First-principles data

cubic perovskite barium titanate by DFT-HSE06 → theoretical smallest direct gap 3.288 eV; vs experimental value: band gap 3.41 eV (thermal gap from high-temperature equilibrium conductivity (above 600 C), conductivity minimum vs PO2)
ZrPbSi2O8 in Pmmm, at 10 GPa by DFT-HSE06 → theoretical smallest direct gap 2.172 eV
rock-salt BaTe in Fm-3m, +2.4% uniaxial strain along [001], other dimensions held by PBEsol0 → theoretical smallest direct gap 3.366 eV
RbAlSiO4 in P63, -1.5% uniaxial strain along [11-20] by HSE06@PBE → theoretical smallest direct gap 6.338 eV
W4Se5Te3 in P3m1, -2.25% uniaxial strain along [1-100] by PBE+D3(BJ) → theoretical smallest direct gap 0.716 eV
LaYS3 (lanthanum yttrium sulfide) in No. 156, under uniaxial strain of +2.4% in the [0001] direction by DFT (LDA) → theoretical smallest direct gap 2.165 eV; vs experimental value: unstrained LaYS3 (P21/m): band gap 2.0 eV (at an unstated temperature)
Hf3ZrO8 in P-4m2, -1% biaxial strain in the (100) plane by DFT-PBEsol → theoretical smallest direct gap 4.144 eV
Al1 As3 Ga1 In1 in No. 44 by SCAN → theoretical smallest direct gap 0.807 eV
ordered Hg0.5Zn0.5Se0.25S0.25Te0.5 in No. 156, under uniaxial strain of +3% in the [0001] direction by B3LYP → theoretical smallest direct gap 0.818 eV
Li2CaGeO4 in I-42m, -1.5% biaxial strain in the (001) plane by DFT-PBE → theoretical smallest direct gap 4.564 eV
tetragonal potassium bifluoride, under uniaxial strain of +1.5% in the [100] direction by SCAN → theoretical smallest direct gap 7.604 eV
alpha-quartz silica in No. 154, (0001) in-plane biaxial strain of -3% by HSE06@PBE → theoretical smallest direct gap 7.957 eV; vs experimental value: unstrained SiO2 (P42/mnm): optical gap 8.75 eV (single crystal, 290 K, optical absorption threshold)